First-principles data

Hf2InTe4 (hafnium indium telluride) (space group P2/m, no. 10), +1% [010] uniaxial strain by DFT (PBEsol) => theoretical bandgap 0.0 eV
intermetallic Co9CuSn2 (space group P-3m1, no. 164) by hybrid DFT (HSE06) => theoretical bandgap 0.0 eV
Ni3PdGeSi3 (space group R3, no. 146) by DFT (PBEsol) => theoretical bandgap 0.0 eV
InAl3S4 (indium aluminum sulfide) (space group P6_3mc, no. 186), +1% isotropic strain within the (0001) plane by MS1 => theoretical bandgap 1.9 eV
PbHg4S5 (lead mercury sulfide) (space group I4/mmm, no. 139), pressurized to 1 GPa by DFT (r2SCAN) => theoretical bandgap 0.0 eV
Pb3Sb2O8 (space group C2/m, no. 12), under biaxial strain of +3% in the (001) plane, other dimensions fixed by DFT (LDA) => theoretical bandgap 1.8 eV
C8H12S4 (space group P-1) by HSE06+D3(BJ) => theoretical bandgap 2.7 eV
elpasolite BiNaCs2Br6 by WC => theoretical bandgap 3.0 eV
Co8Li3ZnGe4 (cobalt lithium zinc germanide) (space group I4/mmm, no. 139) by hybrid DFT (HSE06) => theoretical bandgap 0.0 eV
intermetallic Hf3Zr3PtPd (space group R3, no. 146) by hybrid DFT (HSE06) => theoretical bandgap 0.0 eV
InB6N4Sb3 (space group Imm2, no. 44) by DFT (PBEsol) => theoretical bandgap 0.0 eV
PN2Br5 (space group P1, no. 1) by r²SCAN+D3(BJ) => theoretical bandgap 2.0 eV
SnGeSSe3 (space group P3m1, no. 156), under biaxial strain of +2.4% in the (0001) plane, other dimensions fixed by HSE06+D3 => theoretical bandgap 0.7 eV
L21 GaCo2Fe, pressurized to 6 GPa by DFT (PBEsol) => theoretical bandgap 0.0 eV [lab value: GaCo2Fe (Fm-3m) at ambient pressure: band gap = 0 eV (metallic, no gap)]
1T''-VTe2, [100], [010] shear strain component = +5.4% by rev-vdW-DF2 => theoretical bandgap 0.0 eV
MoAu3Te4 (molybdenum gold telluride) (space group P-43m, no. 215) by mBEEF => theoretical bandgap 0.0 eV
RaLi2SiSe4 (space group I-42m, no. 121) by sX-LDA => theoretical bandgap 2.5 eV
Cr4CoNiB4 (space group Pmmm), -2% biaxial strain in the (100) plane by DFT (PBEsol) => theoretical bandgap 0.0 eV
Mg2PSb3 (space group Cmc2_1, no. 36) by TPSSh => theoretical bandgap 0.6 eV
Al2Ga3N3Sb2 (space group Cm, no. 8) by optB88-vdW => theoretical bandgap 0.0 eV
intermetallic Y4PtNi3 (space group I4/mmm, no. 139) by r²SCAN+rVV10 => theoretical bandgap 0.0 eV
CuFeS2 (space group P-4m2), on the lattice of CuAlS2 by DFT (r2SCAN) => theoretical bandgap 0.0 eV [lab value: unstrained CuFeS2 (chalcopyrite, I-42d): band gap = 0.53 eV (298 K)]
Ir2SbAsS2 (space group P2_1, no. 4), [100], [010] shear strain component = +6.75% by hybrid DFT (HSE06) => theoretical bandgap 1.9 eV
MoSiO2 (space group P3m1), at 4 GPa by DFT (LDA) => theoretical bandgap 0.0 eV
ZrS3 (zirconium sulfide) (space group Cmcm, no. 63), pressurized to 4.5 GPa by B1WC => theoretical bandgap 1.6 eV [lab value: ZrS3 (monoclinic, P21/m) at ambient pressure: optical gap = 2.17 eV (single crystal, optical transmission)]
Z-phase CrNbN, -0.8% isotropic strain within the (100) plane by revTPSS => theoretical bandgap 0.0 eV
Ga5AlP2Sb4 (space group C2), -2.4% biaxial strain in the (001) plane, other dimensions held by hybrid DFT (HSE06) => theoretical bandgap 1.4 eV
K2PdH3Cl (space group Amm2) by SCAN => theoretical bandgap 2.6 eV
intermetallic Rh2Ir3Pt3 (space group C222, no. 21) by hybrid DFT (HSE06) => theoretical bandgap 0.0 eV
CdGePSb (space group C2, no. 5) by hybrid DFT (HSE06) => theoretical bandgap 0.6 eV
IAtCl2 (space group P-1), at 0.5 GPa by HSE06+D3 => theoretical bandgap 1.4 eV
Ge2SnSiO8 (space group Pmmm) by HSE12 => theoretical bandgap 4.1 eV